| compound | symmetry | case | theory | remark | computed direct gap E_g,dir [eV] | experiment |
|---|---|---|---|---|---|---|
| Zn2SSe(11-20) surface | P3m1, No. 156 | 7.9 Å thin film | HSE06@PBE | - | 3.322 | - |
| zirconium titanate (ZrTiO4) | C2/m, No. 12 | (001) surface, 19.4 Å thin film | PBEsol | - | 3.002 | bulk ZrTiO4 (alloy, Pbcn): band gap 3.65 eV (diffuse reflectance at room temperature) |
| InBAlAs3 | Imm2, No. 44 | - | HSE06 | - | 0.949 | - |
| orthorhombic barium hydride | - | - | PBEsol | - | 3.158 | - |
| cubic lanthanum oxyfluoride(110) surface | F-43m, No. 216 | 4.1 Å thin film | LDA | - | 4.311 | - |
| lead bromide (PbBr2) | Cmce, No. 64 | - | LAK | doubtful: a label or description may not fit the structure that was computed | 3.118 | PbBr2 (Pnma): optical gap 3.93 eV (8 K, two-photon excitation spectroscopy) |
| rock-salt BaS | Fm-3m | (110) surface, 6.8 Å film | GLLB-SC | - | 3.723 | bulk BaS (NaCl type, Fm-3m): smallest direct gap 3.94 eV (single crystal, 2 K, direct gap at X point) |
| Ge2SiN4(010) surface | P21/m, No. 11 | 7.6 Å thin film | HSE06@PBE | - | 2.269 | - |
| KNaTe | Pnma | (001) surface, 14.1 Å film | PBE+D4 | - | 1.771 | - |
| aluminum arsenide (AlAs) | - | (110) surface, 16.1 Å thin film | revPBE+D3(BJ) | - | 1.574 | bulk AlAs (zinc blende, F-43m): smallest direct gap 3.03 eV (300 K) |
| SnPtS4 | P2/m, No. 10 | freestanding sheet, N = 3 layers | HSE06@PBE | - | 2.090 | - |
| wurtzite cadmium selenide | P63mc, No. 186 | - | HSE06@PBE | - | 1.435 | band gap 1.74 eV (hexagonal) |
| HfZrS4 | P2/m | sheet, 2 layers | HSE06 | - | 1.850 | - |
| CsKSe | F-43m, No. 216 | - | HSEsol | - | 3.188 | - |
| ZnPS3 | C2/m, No. 12 | - | PBEsol+D3 | - | 2.443 | - |
| SnGeSi4 | Imm2, No. 44 | - | PBE | - | 0.305 | - |
| Al2NP(11-20) surface | P3m1, No. 156 | 3.5 Å thin film | r²SCAN | - | 3.087 | - |
| Hf2TiS6 | C2/m, No. 12 | - | r²SCAN | - | 0.670 | - |
| Al3PAsSb | Cm | (010) surface, 8.2 Å film | HSE06@PBE | - | 1.944 | - |
| 4H-SnS2 | P63mc | sheet, 1 layer | LDA | - | 1.738 | bulk SnS2 (CdI2 type, P-3m1): smallest direct gap 2.88 eV (single crystal, forbidden direct transitions, optical absorption) |
| SiGeO4 | I41md | (110) surface, 4.3 Å film | PBEsol | - | 3.186 | - |
| SiGe | C2/c | (110) surface, 9.9 Å film, hydrogen-capped | HSE06@PBE | - | 2.336 | - |
| bismuth telluride (Bi2Te3) | R-3m, No. 166 | freestanding sheet, number of layers: 1 | vdW-DF-cx | - | 1.298 | bulk Bi2Te3 (R-3m): smallest direct gap 0.18 eV |
| hafnium silicate (HfSiO4) | P-421m, No. 113 | (100) surface, 4.5 Å thin film | HSE06 | - | 6.988 | - |